Calculated properties

At the r²SCAN level, Sc2S3 (R-3) shows an E_f of -2.21 eV per atom. In the lab, Sc2S3 (Fddd) shows a formation enthalpy of -2.4284 eV/atom (298 K).
According to SevenNet-l3i5 (machine-learned potential), CuAgIn2Se4 (I-4) has a volume per atom of 27.2 Å³/atom.
According to LDA, Ga7P2As2Sb3 (R3m) (remark: doubtful: it includes the strain energy of another functional's geometry) has an E_f of -0.20 eV per atom.
According to TM, AlZrTa (Cmme) (remark: doubtful: it includes the strain energy of another functional's geometry) has an E_f of -0.02 eV per atom.
At the LDA level, ZnGa2SeSTe2 (P1) shows a volume per atom of 25.2 Å³/atom.
At the PET-OMat-S (machine-learned potential) level, SnGe4SSe4 (R3m) shows a lowest q = 0 optical phonon frequency ν_opt (minus sign if imaginary) of 35.67 1/cm.
At the LDA level, AuCuBr6 (R-3) shows an E_f of -0.40 eV per atom.
At the MACE-MPA-0 (machine-learned potential) level, MgZrIrCo (F-43m) ((110)-plane biaxial strain: +1.5%) shows a ΔE vs. the undeformed cell of 5.137 meV per atom and an average in-plane stress (tensile positive) of 3.311 GPa.
At the rVV10 level, H3SBr (R3m) (-3% strain applied along the [1-100] axis) (remark: doubtful: it relaxed to a cell whose proportions differ from the given one's by over 8%) shows a lowest q = 0 optical phonon frequency ν_opt (minus sign if imaginary) of 120.9 1/cm.
According to GGA-PBEsol, Ir2TiGa (Fm-3m) has a computed band gap of 0.00 eV.
According to PBEsol+D3(BJ), CsKRbBiF6 (R3) has an electron band mass of 2.26 m_e.
According to PET-OMAD-S+D3(BJ) (machine-learned potential), Ag2HgSnSeS3 (Cm) has a K_0 of 48 GPa.
At the HSE level, ordered Mg0.2Zn0.8O (I4/m) shows an electron band mass of 0.25 m_e.
According to mTASK, Mg2ZnAs2 (P3m1) ((0001)-plane biaxial strain: -2.25%) has a computed band gap of 1.81 eV.
At the HSE level, BeZn3Se3Te (Pmm2) shows an E_f of -0.77 eV per atom.
At the r2SCAN0 level, InGaZnO4 (R3m) ((0001)-plane biaxial strain: -1%) shows a computed minimum direct band gap of 4.029 eV. In the lab, unstrained InGaZnO4 (R-3m) shows a band gap of 3.5 eV (single crystal).
At the HSEsol level, ferroelectric orthorhombic HfO2 (shear strain of +3.6% between the [100] and [010] directions) shows a computed minimum direct band gap of 6.124 eV. In experiments on unstrained HfO2 (monoclinic, P21/c), the smallest direct gap is 5.61 eV (powder, 300 K, diffuse reflectance).
According to LDA, Co2B (I4/mcm) has a magnetic moment per atom of 0.47 μ_B/atom. Experiment gives Co2B (I4/mcm) a saturation moment per atom of 0.507 μB (Al2Cu type, bulk magnetic measurements).
According to GGA-PBEsol, Nb2Mo3N5 (P-6m2) has a volume per atom of 10.2 Å³/atom.
According to MACE-MPA-0 (machine-learned potential), MnCu5 (Cmmm) has a lowest q = 0 optical phonon frequency ν_opt (minus sign if imaginary) of 139.2 1/cm.
According to r²SCAN, HfZrTi2Ni4Ge4 (Pm) (+1.12% shear strain between [010] and [001]) has a computed minimum direct band gap of 0.712 eV.
According to GGA-PBEsol, MgBi2O6 (P42/mnm) ((001)-plane biaxial strain: +1%) has a volume per atom of 13.0 Å³/atom.
At the HISS level, CuSiP2 (P-4m2) shows a computed band gap of 0.00 eV.
According to r²SCAN, GaN (P42/mnm) (remark: without LO-TO splitting) has a highest phonon wavenumber at q = 0 (without LO–TO splitting) of 750 1/cm. Experiment gives GaN (F-43m) a highest zone-centre phonon of 552 cm⁻¹.